## Na2MgZnAs2 in P-4m2, +2% biaxial strain in the (001) plane
PET-MAD-S 1.6 (machine-learned potential) results
remark: without LO-TO splitting
ω_max(Γ): 305 cm^-1

## Ba2 Nb1 O6 Ti1 in P4/mmm, tetragonal, using the Pb₂TiNbO₆ cell parameters
MS2 results
electronic density of states near the Fermi level (within about 0.2 eV): 0.198 states/eV per atom

## huntite-type LaFe₃B₄O₁₂, biaxially strained by +1.5% in the (0001) plane
r2SCAN meta-GGA results
remark: not the ground state
atomic volume: 10 A^3/atom
measured: unstrained LaFe3B4O12 (R32): volume 10.09 Å³/atom (diffraction)

## Cs2 F1 I1 in P4/mbm, tetragonal
DFT-LDA results
atomic volume: 36 A^3/atom

## Hf1 O4 Sn1 in Cmmm, orthorhombic
r2SCAN meta-GGA results
calculated energy gap: 3.0 eV

## lonsdaleite silicon
GFN1-xTB (tight binding) results
frequency of the lowest Γ-point optical mode (negative values denote imaginary frequencies): 90.33 cm^-1

## ordered Mg₀.₅Hg₀.₅S in R3m, rhombohedral, biaxially strained by +3% in the (0001) plane
vdW-DF-cx results
frequency of the lowest Γ-point optical mode (negative values denote imaginary frequencies): 42.51 cm^-1

## Au2 Cl3 P3 Ta2 in Amm2, orthorhombic
revPBE results
calculated energy gap: 0.0 eV

## zirconium(IV) sulfide (ZrS₂) in I4₁/amd, tetragonal
PET-MAD-S 1.6+D3(BJ) (machine-learned potential) results
total energy with respect to the P42/nmc structure: -101.0 meV atom⁻¹

## ordered In₀.₅Al₀.₅N in P3m1, trigonal
GW (G0W0@PBE) results
calculated E_g (direct): 1.788 eV
measured: In0.5Al0.5N (alloy, wurtzite, P63mc): optical gap 2.56 eV (film, sputtered on sapphire, degenerate n-type 10^20-10^21 cm-3, Burstein-Moss shifted)

## ordered In₀.₅Al₀.₅P in P3m1, trigonal, biaxially strained by -0.5% in the (0001) plane
GW (G0W0@PBE) results
calculated energy gap: 2.0 eV
measured: In0.5Al0.5P (alloy, F-43m): smallest direct gap 2.69 eV (film, 5 K)

## ordered Mg₀.₅Zn₀.₅O in R3̄m, rhombohedral, biaxially strained by +1.6% in the (0001) plane
rigid-ion Morse (force field) results
elastic strain energy: 5.261 meV atom⁻¹
avg. in-plane stress (+ = tension): 5.521 GPa

## Zn2SSe in R-3m
DFT (PBE) results
atomic volume: 18 A^3/atom

## ordered In₁.₅Ga₀.₅O₃ in R3, rhombohedral, [0001], [112̄0] shear strain component = +3.6%
HSE06@PBE results
calculated E_g (direct): 2.681 eV

## FeI3O9 in P63, +0.8% uniaxial strain along [0001]
DFT (PBE) results
remark: not the ground state; doubtful
largest local magnetic moment (spin contribution): 3.972 Bohr magnetons
elastic strain energy: -0.014 meV atom⁻¹
measured: unstrained FeI3O9 (P63): ordered moment 4.08 μB (for Fe, 1.6 K, neutron powder diffraction)

## Cs2LiMnF6 in Fm-3m
DFT (PBEsol) results
ρ_calc: 4.799 g cm⁻³
avg. NN distance r_NN: 2.202 angstrom
a: 8.487 angstrom
mean distance between the cesium site and the 12 closest atoms: 3.005 angstrom